Relaxed structures from a DFT study of Ta on Si's site in Si2CN4 (Aea2)

They can include metastable forms and reference structures, such as a clean host or a free molecule. Learned potentials proposed many of the starting structures, and made any amorphous part.

A periodic cell (C24N96Si47Ta, atomic moments summing to 0.7 μB), relaxed in r2SCAN with forces of up to 0.17 eV/Å left:
168
Lattice="0 -13.9259 0 0 0 -14.5487 10.9346 -6.963 -7.2743" pbc="T T T"
N 10.926 -8.329 -21.557
N 10.092 -16.803 -20.967
Si 7.638 -18.068 -19.368
Si 8.744 -9.774 -19.421
Si 10.298 -16.618 -19.288
N 8.367 -8.146 -19.197
C 8.19 -6.953 -19.171
N 8.015 -5.764 -19.087
C 10.89 -13.868 -18.95
N 10.609 -15.035 -18.819
N 7.531 -10.746 -18.667
N 10.256 -10.118 -18.661
N 8.81 -17.088 -18.575
Si 7.7 -11.128 -16.997
Si 4.964 -9.826 -17.006
Si 10.411 -9.761 -16.982
Si 5.969 -4.191 -16.953
Si 8.667 -16.758 -16.904
C 10.921 -20.862 -16.769
N 8.118 -12.749 -16.761
C 8.18 -13.952 -16.698
N 5.365 -8.211 -16.733
N 10.771 -8.132 -16.714
C 5.47 -7.011 -16.744
N 5.577 -5.812 -16.693
N 8.241 -15.152 -16.573
N 6.177 -10.802 -16.252
N 3.444 -10.185 -16.271
N 7.479 -17.775 -16.188
N 10.217 -17.094 -16.215
N 8.899 -10.142 -16.237
N 4.759 -3.217 -16.206
Si 6.021 -11.135 -14.57
Si 3.303 -9.794 -14.6
Si 8.745 -9.802 -14.556
Si 7.645 -18.107 -14.514
Si 4.928 -16.76 -14.538
Si 10.385 -16.753 -14.54
Ta 0.296 -11.24 -14.501
Si 2.227 -4.193 -14.521
N 2.958 -8.159 -14.394
N 5.333 -15.142 -14.294
N 10.755 -15.129 -14.253
C 5.486 -13.948 -14.317
C 10.932 -13.938 -14.319
N 5.642 -12.753 -14.277
N 8.365 -8.183 -14.272
C 2.825 -6.967 -14.324
C 8.194 -6.99 -14.276
N 2.706 -5.774 -14.195
N 8.025 -5.798 -14.213
N 6.131 -17.737 -13.774
N 8.868 -17.12 -13.795
N 7.535 -10.782 -13.818
N 2.097 -10.714 -13.809
N 10.255 -10.161 -13.802
N 4.815 -10.147 -13.836
N 0.691 -3.919 -13.79
N 3.402 -3.149 -13.792
Si 4.941 -9.793 -12.155
Si 8.732 -16.766 -12.117
Si 2.177 -11.067 -12.14
Si 7.677 -11.128 -12.138
Si 10.419 -9.82 -12.122
Si 5.99 -4.158 -12.098
Si 0.556 -4.132 -12.096
Si 3.282 -2.776 -12.117
C 2.713 -13.888 -11.882
C 8.214 -13.945 -11.872
N 8.049 -12.751 -11.856
N 2.435 -12.715 -11.862
N 5.311 -8.167 -11.887
C 5.463 -6.972 -11.88
N 2.985 -15.062 -11.845
N 8.383 -15.138 -11.822
N 10.829 -8.206 -11.84
N 5.615 -5.778 -11.811
N 0.236 -5.741 -11.725
N 7.512 -17.723 -11.357
N 10.253 -17.147 -11.401
N 6.157 -10.762 -11.401
N 0.641 -10.672 -11.409
N 8.893 -10.155 -11.386
N 3.425 -10.14 -11.392
N 2.057 -3.72 -11.361
N 4.784 -3.175 -11.359
Si 7.664 -18.119 -9.688
Si 10.438 -16.854 -9.717
Si 4.944 -16.739 -9.684
Si 0.503 -11.072 -9.725
Si 5.998 -11.106 -9.723
Si 3.268 -9.767 -9.723
Si 8.763 -9.82 -9.705
Si 2.213 -4.119 -9.697
C 5.467 -13.921 -9.464
N 0.135 -12.703 -9.493
N 2.92 -8.136 -9.461
C 8.223 -7.011 -9.46
C 2.75 -6.943 -9.488
N 2.58 -5.75 -9.462
N 7.942 -5.841 -9.483
N 10.851 -15.252 -9.368
N 5.295 -15.111 -9.428
N 5.638 -12.728 -9.436
N 8.505 -8.182 -9.382
N 2.025 -10.716 -8.985
N 7.507 -10.742 -8.969
N 10.25 -10.28 -8.954
N 4.781 -10.139 -8.978
N 0.695 -3.763 -8.956
N 6.167 -17.699 -8.926
N 8.938 -17.227 -8.91
N 3.432 -3.171 -8.932
Si 8.62 -16.669 -7.29
N 7.996 -15.106 -7.322
Si 2.196 -11.097 -7.314
Si 7.667 -11.102 -7.295
Si 10.428 -9.919 -7.284
Si 4.944 -9.78 -7.306
Si 0.539 -4.152 -7.288
Si 5.978 -4.14 -7.251
Si 3.258 -2.811 -7.261
C 8.04 -13.909 -7.182
C 2.729 -13.92 -7.065
N 2.584 -12.724 -7.082
N 0.176 -5.784 -7.052
N 10.264 -19.926 -7.048
N 2.874 -15.115 -6.992
N 8.069 -12.717 -7.008
N 5.332 -8.159 -7.041
C 10.572 -7.174 -7.04
C 5.467 -6.962 -7.049
N 5.602 -5.765 -6.997
N 0.683 -10.762 -6.552
N 3.425 -10.133 -6.573
N 7.483 -17.697 -6.493
N 6.156 -10.751 -6.549
N 8.896 -10.164 -6.539
N 2.045 -3.795 -6.526
N 4.764 -3.17 -6.502
Si 0.548 -11.144 -4.88
Si 6.024 -11.126 -4.876
Si 3.29 -9.804 -4.893
Si 2.202 -4.178 -4.857
Si 4.912 -16.756 -4.821
C 5.478 -13.947 -4.607
N 0.187 -12.776 -4.629
N 5.684 -12.76 -4.626
N 2.913 -8.187 -4.59
C 2.759 -6.992 -4.633
N 2.609 -5.797 -4.615
C 0.037 -0.046 -4.627
N 5.277 -15.134 -4.527
N 2.094 -10.806 -4.18
N 6.115 -17.74 -4.076
N 4.799 -10.172 -4.134
N 0.681 -3.86 -4.103
N 3.396 -3.202 -4.085
Si 2.286 -11.196 -2.515
Si 0.543 -4.26 -2.433
Si 3.238 -2.885 -2.403
N 2.76 -12.797 -2.263
C 2.791 -14.002 -2.213
C 0.055 -7.093 -2.18
N 0.198 -5.897 -2.204
N 2.827 -15.201 -2.096
N 0.732 -10.943 -1.854
N 2.046 -3.887 -1.662

A periodic cell (C12N48Si23Ta, charge -3), relaxed in r2SCAN with forces of up to 0.35 eV/Å left:
84
Lattice="10.9346 0 0 5.4673 -6.963 -7.2743 5.4673 6.963 -7.2743" pbc="T T T"
C 21.483 -0.114 -14.426
C 16.369 0.002 -14.329
N 13.899 -1.183 -11.916
N 19.366 -1.159 -11.936
C 13.628 -0.008 -11.919
C 19.203 0.037 -11.924
N 13.331 1.164 -11.877
N 19.065 1.233 -11.874
Si 7.861 -4.295 -9.87
Si 13.207 -4.157 -9.678
Si 10.436 -2.838 -9.718
Si 16.94 2.537 -9.658
Si 11.435 2.836 -9.716
Si 14.231 4.075 -9.714
Si 8.658 4.137 -9.62
Si 16.142 -2.842 -9.536
N 10.757 -1.191 -9.482
C 10.925 0 -9.495
N 11.11 1.193 -9.468
N 17.227 -4.261 -9.29
N 16.749 0.942 -9.307
N 16.89 -1.41 -9.177
N 11.678 -3.768 -8.95
N 8.961 -3.297 -9.003
N 12.942 3.204 -8.963
N 15.697 3.587 -8.979
N 14.448 -3.257 -8.895
N 7.462 3.19 -8.937
N 10.215 3.766 -8.94
C 17.284 -0.193 -8.841
C 7.551 -0.098 -7.739
Ta 5.758 -4.104 -7.377
Si 8.666 -2.724 -7.369
N 8.142 -1.204 -7.372
N 13.427 -1.136 -7.356
Si 11.435 -4.111 -7.274
Si 14.09 -2.7 -7.293
Si 7.653 2.661 -7.301
Si 13.139 2.869 -7.285
Si 10.367 4.114 -7.264
Si 15.918 4.064 -7.342
C 13.499 0.059 -7.199
N 7.898 1.056 -7.198
N 15.788 -5.896 -7.1
N 5.416 5.671 -7.128
N 11.1 -5.768 -7.038
N 13.544 1.249 -7.005
N 10.71 5.773 -7.027
N 10.213 -3.139 -6.554
N 14.381 3.827 -6.584
N 7.55 -3.762 -6.54
N 12.934 -3.729 -6.495
N 6.171 3.15 -6.515
N 11.633 3.208 -6.528
N 8.892 3.69 -6.496
N 15.521 -2.796 -6.382
Si 7.602 -4.14 -4.894
Si 10.385 -2.865 -4.852
Si 6.069 2.85 -4.856
Si 14.268 4.173 -4.914
Si 13.098 -4.123 -4.823
Si 11.499 2.829 -4.835
Si 8.815 4.127 -4.819
Si 4.83 -2.679 -4.727
N 11.151 1.158 -4.675
C 10.966 -0.035 -4.638
N 10.807 -1.235 -4.539
N 5.725 1.224 -4.545
C 5.47 0.06 -4.422
N 5.21 -1.105 -4.212
N 13.086 3.156 -4.23
N 11.554 -3.92 -4.098
N 6.088 -3.724 -4.115
N 8.853 -3.212 -4.119
N 7.564 3.204 -4.066
N 4.841 3.817 -4.134
N 3.318 -3.107 -4.027
N 10.326 3.816 -4.05
N 3.09 1.108 -2.592
C 2.973 -0.052 -2.289
C 8.262 -0.043 -2.212
N 8.002 1.135 -2.229
N 8.511 -1.224 -2.148
N 2.877 -1.207 -1.946

A periodic cell (C12N48Si23Ta, charge -3), relaxed in r2SCAN with forces of up to 0.62 eV/Å left:
84
Lattice="10.9346 0 0 5.4673 -6.963 -7.2743 5.4673 6.963 -7.2743" pbc="T T T"
C 16.34 0.001 -14.308
N 13.665 -1.179 -12.024
N 19.315 -1.236 -11.772
C 19.079 -0.055 -11.838
C 13.629 0.009 -11.848
N 18.805 1.123 -11.809
N 13.605 1.195 -11.595
Si 15.751 -2.654 -9.753
Si 13.105 -4.127 -9.706
Si 10.348 -2.896 -9.683
Si 11.49 2.774 -9.675
Si 16.921 2.914 -9.671
Si 8.754 4.139 -9.704
Si 7.604 -4.357 -9.577
N 15.745 -0.955 -9.621
Si 14.203 4.177 -9.639
N 10.758 -1.245 -9.484
C 10.949 -0.056 -9.468
C 16.171 0.165 -9.515
N 11.139 1.137 -9.393
N 16.564 1.294 -9.355
N 17.053 -3.447 -9.131
N 14.288 -3.156 -8.952
N 11.597 -3.816 -8.928
N 8.871 -3.232 -8.912
N 7.518 3.197 -8.949
N 13 3.156 -8.917
N 10.262 3.728 -8.937
N 15.724 3.885 -8.922
Ta 6.094 -4.745 -7.557
N 15.535 -6.001 -7.27
Si 7.63 2.786 -7.29
Si 10.39 4.117 -7.272
C 5.643 -6.815 -7.222
Si 11.454 -4.142 -7.247
Si 8.698 -2.9 -7.248
Si 14.226 -2.847 -7.242
Si 13.173 2.838 -7.224
Si 15.952 4.343 -7.232
N 8.03 1.137 -7.096
N 11.023 -5.765 -6.97
N 8.246 -1.268 -6.952
N 13.726 -1.211 -7.018
C 8.136 -0.067 -7.05
C 13.631 -0.009 -7.018
N 13.521 1.197 -6.962
N 5.717 5.807 -7.028
N 10.719 5.767 -7.034
N 12.972 -3.817 -6.506
N 15.709 -3.163 -6.524
N 10.266 -3.129 -6.507
N 6.124 3.134 -6.538
N 11.627 3.196 -6.504
N 8.871 3.728 -6.549
N 14.375 3.839 -6.506
N 7.63 -3.961 -6.43
Si 4.936 -2.884 -4.887
Si 5.98 2.769 -4.875
Si 8.659 4.166 -4.906
Si 7.716 -4.174 -4.766
Si 13.125 -4.186 -4.832
Si 10.4 -2.767 -4.831
Si 11.431 2.887 -4.804
Si 14.17 4.074 -4.808
N 5.759 1.105 -4.681
N 10.758 -1.131 -4.583
C 5.508 -0.072 -4.603
C 10.846 0.074 -4.59
N 10.907 1.278 -4.553
N 5.286 -1.253 -4.482
N 10.182 3.915 -4.164
N 6.167 -3.833 -4.077
N 11.621 -3.729 -4.083
N 3.446 -3.284 -4.08
N 12.957 3.099 -4.089
N 7.477 3.198 -4.108
N 4.759 3.693 -4.083
N 8.896 -3.126 -4.048
N 3.254 1.147 -2.718
C 3.142 -0.029 -2.494
N 7.97 1.19 -2.288
N 2.96 -1.21 -2.198
C 8.139 0.006 -2.191
N 8.258 -1.191 -2.082

A periodic cell (C12N48Si23Ta, charge +1), relaxed in HSE06 with forces of up to 0.23 eV/Å left:
84
Lattice="10.9346 0 0 5.4673 -6.963 -7.2743 5.4673 6.963 -7.2743" pbc="T T T"
C 16.376 0.025 -14.341
C 10.858 -0.238 -14.213
N 13.816 -1.153 -11.884
N 19.313 -1.187 -11.949
C 13.681 0.037 -11.864
C 19.137 -0.001 -11.921
N 13.54 1.228 -11.796
N 18.96 1.183 -11.849
Si 7.745 -4.167 -9.776
Si 15.871 -2.779 -9.759
Si 13.165 -4.152 -9.704
Si 10.437 -2.792 -9.721
Si 11.458 2.839 -9.712
Si 16.952 2.791 -9.726
Si 8.706 4.134 -9.676
Si 14.228 4.165 -9.679
N 10.736 -1.157 -9.453
C 10.925 0.026 -9.485
C 16.421 -0.017 -9.465
N 11.109 1.21 -9.468
N 16.601 1.159 -9.506
N 16.241 -1.201 -9.364
N 17.12 -3.792 -9.103
N 11.665 -3.739 -8.954
N 8.926 -3.201 -8.971
N 12.972 3.217 -8.972
N 15.722 3.703 -8.952
N 10.239 3.802 -8.959
N 14.428 -3.244 -8.921
N 7.511 3.145 -8.939
Ta 5.893 -4.221 -7.274
Si 11.474 -4.133 -7.286
Si 8.785 -2.814 -7.299
Si 14.11 -2.75 -7.29
Si 7.711 2.758 -7.275
Si 13.122 2.841 -7.3
Si 15.908 3.956 -7.278
Si 10.397 4.173 -7.286
N 13.578 -1.173 -7.181
N 11.05 -5.747 -7.059
C 8.246 -0.034 -7.063
C 13.545 0.026 -7.13
N 8.27 -1.237 -7.033
N 8.218 1.162 -7.044
N 13.495 1.216 -7.041
N 5.482 5.549 -6.974
N 10.759 5.8 -7.027
N 5.334 -5.988 -6.865
N 14.379 3.75 -6.551
N 7.595 -3.82 -6.501
N 12.989 -3.801 -6.526
N 10.283 -3.136 -6.532
N 15.617 -2.984 -6.455
N 6.175 2.994 -6.52
N 11.623 3.212 -6.545
N 8.875 3.806 -6.547
Si 10.429 -2.772 -4.852
Si 11.478 2.846 -4.874
Si 8.734 4.184 -4.88
Si 14.237 4.151 -4.89
Si 13.134 -4.154 -4.848
Si 7.708 -4.114 -4.793
Si 4.895 -2.736 -4.762
Si 6.037 2.802 -4.818
N 10.827 -1.151 -4.604
C 10.949 0.042 -4.618
N 11.07 1.235 -4.579
N 5.253 -1.144 -4.418
C 5.466 0.035 -4.449
N 5.676 1.209 -4.412
N 13.029 3.163 -4.159
N 6.148 -3.754 -4.128
N 11.622 -3.772 -4.112
N 3.397 -3.186 -4.071
N 8.907 -3.11 -4.092
N 7.549 3.208 -4.097
N 4.815 3.809 -4.125
N 10.263 3.848 -4.148
N 2.834 -1.201 -2.157
C 2.696 -0.015 -2.164
C 8.255 0.005 -2.156
N 8.036 1.181 -2.191
N 8.485 -1.169 -2.065
N 2.538 1.179 -2.107

A periodic cell (C12N48Si23Ta, net moment 1 μB), relaxed in HSE06 with forces of up to 0.26 eV/Å left:
84
Lattice="10.9346 0 0 5.4673 -6.963 -7.2743 5.4673 6.963 -7.2743" pbc="T T T"
C 16.43 0.023 -14.351
C 21.584 -0.19 -14.302
N 19.311 -1.174 -11.923
C 13.676 0.048 -11.889
C 19.152 0.015 -11.918
N 13.378 1.21 -11.9
N 18.991 1.202 -11.864
N 13.971 -1.115 -11.831
Si 7.78 -4.206 -9.79
Si 13.178 -4.134 -9.71
Si 15.948 -2.889 -9.723
Si 10.44 -2.79 -9.726
Si 16.934 2.733 -9.712
Si 11.45 2.859 -9.722
Si 14.23 4.153 -9.696
Si 8.674 4.119 -9.641
N 10.751 -1.149 -9.489
C 16.463 -0.094 -9.463
C 10.936 0.035 -9.51
N 16.555 1.1 -9.49
N 11.119 1.22 -9.488
N 16.376 -1.29 -9.383
N 17.163 -3.948 -9.127
N 11.677 -3.724 -8.955
N 8.936 -3.202 -8.981
N 12.959 3.239 -8.971
N 15.717 3.683 -8.956
N 14.446 -3.251 -8.916
N 7.502 3.085 -8.928
N 10.221 3.79 -8.945
Si 11.491 -4.119 -7.286
Si 8.775 -2.81 -7.31
Si 14.125 -2.705 -7.292
N 13.506 -1.14 -7.313
Si 13.132 2.863 -7.301
Si 15.911 4.033 -7.291
Si 10.4 4.175 -7.28
Ta 5.785 -4.232 -7.236
C 13.529 0.054 -7.192
Si 7.697 2.779 -7.246
N 11.132 -5.753 -7.061
N 8.422 -1.175 -7.117
N 15.852 -5.978 -7.027
C 8.293 0.01 -7.042
N 13.536 1.242 -7.043
N 5.487 5.613 -7.005
N 10.796 5.8 -7.048
N 8.174 1.199 -6.918
N 14.376 3.797 -6.563
N 7.567 -3.731 -6.527
N 12.987 -3.746 -6.516
N 10.277 -3.161 -6.536
N 6.165 3.06 -6.52
N 11.624 3.204 -6.545
N 8.877 3.834 -6.539
N 15.59 -2.851 -6.416
Si 7.658 -4.093 -4.861
Si 10.413 -2.823 -4.852
Si 11.503 2.814 -4.874
Si 8.775 4.203 -4.86
Si 14.239 4.166 -4.895
Si 13.135 -4.137 -4.847
Si 6.047 2.838 -4.829
Si 4.853 -2.677 -4.736
N 10.805 -1.198 -4.588
C 10.979 -0.011 -4.633
N 11.157 1.175 -4.631
N 5.732 1.221 -4.485
C 5.445 0.067 -4.407
N 5.158 -1.092 -4.263
N 13.05 3.159 -4.176
N 11.608 -3.822 -4.103
N 6.124 -3.703 -4.128
N 8.895 -3.166 -4.096
N 7.55 3.262 -4.095
N 4.815 3.814 -4.128
N 10.277 3.778 -4.13
N 3.364 -3.162 -4.037
N 2.779 1.146 -2.279
N 8.012 1.178 -2.261
C 2.769 -0.051 -2.184
C 8.26 0.008 -2.212
N 8.51 -1.164 -2.124
N 2.76 -1.243 -2.035

A periodic cell (C12N48Si23Ta, charge -1), relaxed in HSE06 with forces of up to 0.78 eV/Å left:
84
Lattice="10.9346 0 0 5.4673 -6.963 -7.2743 5.4673 6.963 -7.2743" pbc="T T T"
C 16.372 0.059 -14.34
C 21.034 -0.153 -13.578
C 19.809 -0.034 -12.551
N 19.388 1.161 -12.253
N 19.324 -1.15 -12.079
N 13.823 -1.166 -11.897
C 13.689 0.021 -11.82
N 13.556 1.208 -11.682
Si 7.733 -4.159 -9.78
Si 13.16 -4.125 -9.695
Si 10.406 -2.783 -9.717
Si 15.907 -2.83 -9.748
Si 16.964 2.784 -9.711
Si 11.467 2.86 -9.722
Si 8.714 4.121 -9.698
Si 14.265 4.166 -9.675
C 10.895 0.045 -9.508
C 16.455 -0.035 -9.455
N 11.054 1.233 -9.524
N 16.337 -1.232 -9.43
N 10.741 -1.144 -9.436
N 16.557 1.158 -9.409
N 17.092 -3.908 -9.113
N 11.655 -3.719 -8.957
N 12.989 3.214 -8.982
N 10.253 3.826 -8.959
N 8.905 -3.188 -8.942
N 14.423 -3.208 -8.933
N 7.538 3.12 -8.941
N 15.774 3.791 -8.938
Si 11.505 -4.094 -7.283
Si 8.777 -2.837 -7.258
Si 14.192 -2.766 -7.272
Si 7.684 2.79 -7.266
Si 13.082 2.803 -7.311
Si 10.388 4.2 -7.286
Ta 5.908 -4.404 -7.22
C 13.505 0 -7.152
N 13.124 1.129 -7.152
Si 15.858 4.118 -7.223
N 13.857 -1.139 -7.116
N 10.665 5.848 -7.053
N 11.118 -5.725 -7.049
N 8.278 -1.242 -6.969
C 8.184 -0.041 -7.014
N 8.08 1.153 -7.003
N 5.217 -5.971 -6.688
N 15.995 5.694 -6.741
N 7.653 -3.903 -6.47
N 12.991 -3.72 -6.534
N 10.303 -3.126 -6.522
N 15.693 -3.002 -6.47
N 6.189 3.16 -6.513
N 11.614 3.266 -6.538
N 14.385 3.542 -6.544
N 8.887 3.787 -6.54
Si 13.279 -4.313 -4.907
Si 11.492 2.851 -4.872
Si 8.733 4.164 -4.873
Si 14.232 4.21 -4.944
Si 7.757 -4.134 -4.771
Si 4.921 -2.76 -4.786
Si 10.523 -2.833 -4.833
Si 6.014 2.842 -4.837
N 11.099 1.202 -4.652
N 10.928 -1.197 -4.57
C 11.015 0.003 -4.633
N 5.684 1.202 -4.578
C 5.464 0.029 -4.528
N 5.243 -1.146 -4.418
N 13.022 3.196 -4.155
N 11.704 -3.887 -4.124
N 6.206 -3.719 -4.116
N 3.434 -3.213 -4.071
N 8.981 -3.145 -4.078
N 7.536 3.203 -4.093
N 4.787 3.777 -4.096
N 10.248 3.808 -4.141
N 2.812 -1.215 -2.177
C 2.726 -0.022 -2.2
C 8.229 0.017 -2.18
N 2.64 1.179 -2.172
N 8.017 1.198 -2.172
N 8.43 -1.164 -2.15

A periodic cell (C12N48Si23Ta, charge -2, net moment 1 μB), relaxed in HSE06 with forces of up to 0.15 eV/Å left:
84
Lattice="10.9346 0 0 5.4673 -6.963 -7.2743 5.4673 6.963 -7.2743" pbc="T T T"
C 16.407 0.046 -14.364
C 20.837 -0.162 -13.595
C 19.694 -0.076 -12.48
N 19.266 1.1 -12.112
N 19.258 -1.207 -11.991
C 13.712 0.06 -11.856
N 13.912 -1.123 -11.843
N 13.512 1.24 -11.812
Si 7.734 -4.158 -9.753
Si 13.171 -4.11 -9.709
Si 10.416 -2.794 -9.728
Si 15.933 -2.849 -9.709
Si 16.967 2.789 -9.697
Si 11.484 2.856 -9.742
Si 8.731 4.116 -9.697
Si 14.272 4.17 -9.667
N 11.099 1.221 -9.563
N 10.774 -1.152 -9.484
C 10.93 0.034 -9.55
N 16.321 -1.224 -9.401
C 16.457 -0.032 -9.435
N 16.57 1.164 -9.394
N 17.118 -3.91 -9.11
N 11.662 -3.727 -8.961
N 8.925 -3.174 -8.951
N 14.411 -3.191 -8.953
N 12.993 3.215 -8.982
N 10.262 3.791 -8.952
N 7.538 3.15 -8.931
N 15.779 3.801 -8.927
Si 11.519 -4.102 -7.284
Si 8.794 -2.805 -7.269
Si 14.212 -2.809 -7.271
Si 7.694 2.835 -7.256
Si 13.085 2.777 -7.315
Si 10.413 4.186 -7.284
Ta 5.849 -4.507 -7.203
C 13.459 -0.045 -7.17
N 13.137 1.104 -7.193
Si 15.844 4.134 -7.204
N 11.099 -5.731 -7.072
N 13.739 -1.202 -7.11
N 10.759 5.825 -7.081
N 8.462 -1.152 -7.038
C 8.283 0.031 -7.037
N 8.117 1.218 -6.979
N 15.743 -6.003 -6.891
N 4.97 5.661 -6.611
N 7.642 -3.766 -6.49
N 13.009 -3.777 -6.532
N 10.324 -3.132 -6.521
N 15.689 -2.984 -6.462
N 6.194 3.177 -6.515
N 11.616 3.231 -6.528
N 14.379 3.509 -6.536
N 8.896 3.845 -6.534
Si 13.271 -4.33 -4.888
Si 8.774 4.203 -4.855
Si 14.238 4.173 -4.931
Si 7.749 -4.072 -4.837
Si 10.522 -2.839 -4.832
Si 4.913 -2.745 -4.805
Si 11.508 2.84 -4.85
Si 6.045 2.851 -4.842
N 10.915 -1.201 -4.572
C 11.011 -0.003 -4.621
N 5.76 1.203 -4.569
N 11.104 1.194 -4.625
C 5.485 0.04 -4.521
N 5.213 -1.123 -4.407
N 13.052 3.137 -4.152
N 11.702 -3.88 -4.111
N 6.204 -3.699 -4.13
N 3.436 -3.223 -4.066
N 8.984 -3.142 -4.068
N 7.555 3.247 -4.102
N 4.799 3.75 -4.099
N 10.28 3.818 -4.125
N 8.006 1.196 -2.26
N 2.881 -1.212 -2.179
C 2.766 -0.019 -2.17
C 8.235 0.022 -2.206
N 8.438 -1.158 -2.127
N 2.654 1.178 -2.102

A periodic cell (C12N48Si23Ta, charge -3), relaxed in HSE06 with forces of up to 0.14 eV/Å left:
84
Lattice="10.9346 0 0 5.4673 -6.963 -7.2743 5.4673 6.963 -7.2743" pbc="T T T"
C 16.378 0.022 -14.304
N 19.301 -1.18 -11.95
C 19.1 -0.002 -11.956
N 13.378 1.186 -12.037
C 13.614 0.013 -11.903
N 18.886 1.174 -11.916
N 13.848 -1.155 -11.729
Si 7.931 -4.331 -9.836
Si 13.096 -4.195 -9.687
Si 10.398 -2.801 -9.726
Si 16.97 2.768 -9.665
Si 11.412 2.856 -9.69
Si 14.193 4.095 -9.672
Si 8.728 4.32 -9.688
Si 16.015 -2.988 -9.522
N 16.433 -1.292 -9.464
N 10.807 -1.17 -9.47
C 10.953 0.016 -9.49
N 11.111 1.204 -9.457
C 16.599 -0.104 -9.445
N 16.779 1.096 -9.39
N 17.265 -4.186 -9.269
N 8.878 -3.09 -8.976
N 11.602 -3.757 -8.927
N 14.35 -3.295 -8.914
N 12.926 3.201 -8.926
N 7.467 3.363 -8.887
N 15.674 3.629 -8.931
N 10.197 3.755 -8.882
Ta 5.777 -4.146 -7.369
Si 11.413 -4.121 -7.262
Si 14.081 -2.756 -7.284
Si 8.736 -2.73 -7.309
N 13.487 -1.161 -7.321
Si 15.903 4.02 -7.263
N 15.84 -5.97 -7.199
C 13.495 0.029 -7.174
Si 13.092 2.848 -7.249
Si 7.669 2.893 -7.24
Si 10.371 4.163 -7.233
C 8.344 0.109 -7.101
N 8.241 1.3 -7.144
C 16.087 6.786 -7.139
N 11.032 -5.749 -6.985
N 8.498 -1.077 -7.03
N 13.479 1.217 -7.014
N 5.452 5.615 -7.023
N 10.814 5.79 -7.007
N 14.354 3.786 -6.561
N 12.907 -3.753 -6.495
N 7.507 -3.613 -6.524
N 10.219 -3.146 -6.506
N 6.131 3.015 -6.479
N 11.588 3.199 -6.484
N 15.493 -2.932 -6.375
N 8.858 3.875 -6.447
Si 7.59 -4.095 -4.885
Si 14.241 4.154 -4.891
Si 13.101 -4.14 -4.829
Si 10.369 -2.833 -4.816
Si 5.934 2.64 -4.764
Si 11.481 2.838 -4.786
Si 4.834 -2.664 -4.715
Si 8.729 4.148 -4.743
C 10.945 -0.018 -4.598
N 11.139 1.161 -4.641
N 10.744 -1.205 -4.527
N 5.263 -1.13 -4.363
N 5.499 1.146 -4.315
N 13.052 3.171 -4.197
N 11.572 -3.83 -4.077
N 6.097 -3.745 -4.09
N 8.855 -3.219 -4.074
N 7.494 3.138 -4.078
N 4.818 3.866 -4.137
N 3.354 -3.252 -4.02
N 10.24 3.753 -4.015
C 4.914 0.039 -3.927
C 3.718 0.091 -2.847
N 3.352 1.285 -2.507
N 3.181 -1 -2.355
C 8.184 -0.051 -2.168
N 7.9 1.11 -2.161
N 8.483 -1.215 -2.114

A periodic cell (C12N48Si23Ta, charge -3, net moment 2 μB), relaxed in HSE06 with forces of up to 0.11 eV/Å left:
84
Lattice="10.9346 0 0 5.4673 -6.963 -7.2743 5.4673 6.963 -7.2743" pbc="T T T"
C 16.372 0.045 -14.309
N 19.323 -1.168 -12.023
C 19.125 0.01 -11.982
N 13.367 1.187 -11.89
N 18.911 1.184 -11.895
C 13.592 0.01 -11.849
N 13.811 -1.174 -11.749
Si 7.86 -4.213 -9.787
Si 13.149 -4.194 -9.687
Si 15.963 -2.911 -9.693
Si 10.444 -2.77 -9.739
Si 16.996 2.781 -9.698
Si 11.422 2.898 -9.717
Si 14.223 4.09 -9.679
Si 8.731 4.332 -9.707
N 10.853 -1.134 -9.501
C 16.522 -0.072 -9.46
C 10.955 0.059 -9.524
N 16.797 1.1 -9.476
N 11.065 1.252 -9.496
N 16.251 -1.241 -9.404
N 17.229 -3.886 -9.141
N 8.936 -3.066 -8.978
N 11.666 -3.716 -8.935
N 14.44 -3.312 -8.912
N 12.944 3.204 -8.944
N 7.495 3.319 -8.91
N 15.694 3.594 -8.929
N 10.217 3.807 -8.906
Si 11.458 -4.095 -7.272
Si 8.748 -2.791 -7.296
Si 14.149 -2.758 -7.281
N 13.488 -1.188 -7.347
Si 7.695 2.823 -7.269
Si 13.095 2.828 -7.275
Si 10.366 4.186 -7.254
N 15.734 -6.177 -7.187
Ta 5.728 -4.391 -7.244
C 13.477 0.001 -7.197
N 8.315 1.247 -7.18
Si 15.932 3.909 -7.247
C 8.342 0.048 -7.1
C 16.084 6.609 -7.085
N 11.052 -5.727 -7.023
N 8.414 -1.141 -6.991
N 13.437 1.188 -7.033
N 10.776 5.816 -6.978
N 5.539 5.468 -6.938
N 14.374 3.714 -6.552
N 7.6 -3.752 -6.54
N 12.97 -3.771 -6.516
N 10.28 -3.104 -6.519
N 6.155 2.886 -6.482
N 11.596 3.215 -6.521
N 8.849 3.851 -6.486
N 15.592 -2.874 -6.415
Si 7.612 -4.09 -4.897
Si 14.255 4.154 -4.896
Si 13.14 -4.129 -4.841
Si 10.394 -2.81 -4.829
Si 11.494 2.852 -4.836
Si 8.695 4.152 -4.8
Si 4.866 -2.606 -4.737
Si 5.935 2.617 -4.74
C 10.953 0.011 -4.59
N 11.135 1.195 -4.622
N 10.758 -1.175 -4.526
N 5.181 -1.077 -4.262
N 5.388 1.207 -4.172
N 13.02 3.234 -4.176
N 4.841 3.888 -4.151
N 11.609 -3.798 -4.098
N 6.13 -3.674 -4.102
N 8.891 -3.21 -4.078
N 7.515 3.113 -4.084
N 10.239 3.791 -4.109
N 3.387 -3.231 -4.046
C 4.804 0.086 -3.831
C 3.551 0.121 -2.792
N 3.102 1.294 -2.468
N 3.058 -1.005 -2.325
C 8.227 -0.052 -2.158
N 7.938 1.109 -2.153
N 8.528 -1.215 -2.103
